First-principles data

1. Mo2Rh3Ag3 (space group Amm2, orthorhombic): r2SCAN bulk resistivity at room temperature 80.8 uOhm cm
2. BeCu2SnTe4 (space group I-4, tetragonal), -1.6% axial strain in the [100] direction: MACE-MPA-0 (machine-learned potential) ΔE vs. the undeformed cell 0.831 meV per atom, longitudinal stress in uniaxial tension (+) or compression (−) -0.597 GPa
3. La8AgAuAl2 (space group I4/mmm, tetragonal), [100], [001] shear strain component = +4.5%: AM05 DOS within ~0.4 eV of E_F 1.081 states/eV per atom
4. CsRbCa2Bi2 (space group P4mm, tetragonal): HSE06 calculated band gap 1.46 eV
5. LaYO4 (space group P1, triclinic): MACE-MPA-0 (machine-learned potential) heat of formation -3.02 eV/atom
6. TaSb4 (space group C2/c, monoclinic): PBEsol (remark: without LO-TO splitting) maximum zone-center phonon frequency (no LO-TO splitting) 203 cm-1
7. ZrInSn2 (space group P4/mmm, tetragonal): PBEsol DOS within ~0.2 eV of E_F 0.712 states/eV per atom, avg. Fermi velocity v_F 5.412 10⁵ m/s, Voigt–Reuss–Hill shear modulus 22.32 GPa, VRH Young's modulus 61.35 GPa, elastic stiffness coefficient c11 92.36 GPa, elastic stiffness coefficient c12 75.68 GPa
8. LaAlGe (space group I41md, tetragonal): PBEsol bulk modulus K 79 GPa
9. Li2SnO3 (space group Cmmm, orthorhombic): PBEsol lowest optical-branch frequency at the BZ center (negative for an imaginary mode) 225.9 cm-1
10. CuAlSnS4 (space group I-4, tetragonal): r2SCAN hole effective mass m_h* harmonically averaged over directions 0.811 m0
11. Mg2ScPd2 (space group C2/m), +1.6% uniaxial strain along [001], other dimensions held: MS-B86bl DOS within ~0.2 eV of E_F 0.527 states/eV per atom, ΔE vs. the undeformed cell 1.726 meV per atom, longitudinal stress in uniaxial tension (+) or compression (−) 1.910 GPa
12. SrCu2O2 (space group I41/amd, tetragonal), +2% axial strain in the [001] direction: r2SCAN (remark: without LO-TO splitting) maximum zone-center phonon frequency (no LO-TO splitting) 597 cm-1
13. CaCuTeF (space group P4/nmm, tetragonal): GW (G0W0 from HSE06) calculated band gap 2.87 eV
14. HfNb3C2N2 (space group P3m1, trigonal): MACE-MPA-0 (machine-learned potential) elastic stiffness coefficient c44 97.81 GPa, VRH Poisson's ratio 0.304, speed of sound (longitudinal, polycrystalline) 6.633 km/s, transverse wave speed c_T in a polycrystalline solid 3.521 km/s, Debye temperature from elastic constants 518.0 K
15. Mo3Co3Al2 (space group R32, rhombohedral), under an applied pressure of 4 GPa: PET-OMat-S (machine-learned potential) volume per atom 13.2 Å3/atom
16. SO2 (space group P212121), +4.5% shear strain between [001] and [010]: HSE06+D3 lowest optical-branch frequency at the BZ center (negative for an imaginary mode) 46.28 cm-1
17. 2H-NbS2 (space group P63/mmc), -2.4% biaxial strain in the (0001) plane: BEEF-vdW calculated band gap 0.00 eV; vs experiment: unstrained NbS2 (2H, P63/mmc): band gap 0 eV (a metal, no gap)
18. V2Al3 (space group C2/m, monoclinic), +1% axial strain in the [001] direction: r2SCAN longest V bond length in the first coordination shell 2.743 Å, mean strain normal to the load axis -0.279 %
19. CeScSi (space group I4/mmm, tetragonal), ε_biax = -3% in the (001) plane: HSE06 (remark: doubtful) volume per atom 23.8 Å3/atom; vs experiment: unstrained CeScSi (I4/mmm): volume 24.26 Å³/atom (diffraction)
20. Pb2Sn2SeTe3 (space group R3m), -0.5% biaxial strain in the (0001) plane: PBEsol (remark: without LO-TO splitting) maximum zone-center phonon frequency (no LO-TO splitting) 140 cm-1
21. Ga2Al2N3P (space group Cmm2): r2SCAN+D4 calculated band gap 0.44 eV
22. Be3HgS4 (space group Cmmm, orthorhombic): PBEsol (remark: without LO-TO splitting) maximum zone-center phonon frequency (no LO-TO splitting) 456 cm-1
23. InGa3Al2P6 (space group P3m1, trigonal): PBEsol (remark: doubtful) static k value 11.9
24. LaCo5Al2 (space group I4/mmm): SCAN DOS within ~0.2 eV of E_F 0.748 states/eV per atom, spin polarization ratio near the Fermi energy -49.57 %, largest local spin magnetic moment μ_spin 1.745 Bohr magnetons
25. Ge5Si3 (space group Cm), +2% biaxial strain in the (010) plane, other dimensions held: PBEsol ΔE vs. the undeformed cell 10.10 meV per atom, ⟨σ_∥⟩ (tension positive) 3.581 GPa
26. PdCu2Al (space group F-43m, cubic): rSCAN DOS within ~0.2 eV of E_F 0.306 states/eV per atom, avg. Fermi velocity v_F 11.09 10⁵ m/s
27. Na3AuC4N4 (space group R3c, rhombohedral): PET-OMat-S (machine-learned potential) volume per atom 17.1 Å3/atom
28. BaBiAsO6 (space group P312): AFQMC atomization energy per atom 4.355 eV/atom
29. In2TeS4 (space group C2/m, monoclinic): r2SCAN+D3(BJ)-ATM+SOC electron band mass 0.35 m0
30. Ti2RuB2 (space group P4/mbm, tetragonal): TPSS DOS within ~0.2 eV of E_F 0.191 states/eV per atom
31. Ta3Au (space group P4/mmm, tetragonal): r2SCAN volume per atom 17.8 Å3/atom; vs experiment: Ta3Au (Pm-3n): volume 17.78 Å³/atom (diffraction)
32. BaZnGa (space group P4/nmm): MACE-MPA-0 (machine-learned potential) lowest optical-branch frequency at the BZ center (negative for an imaginary mode) 48.76 cm-1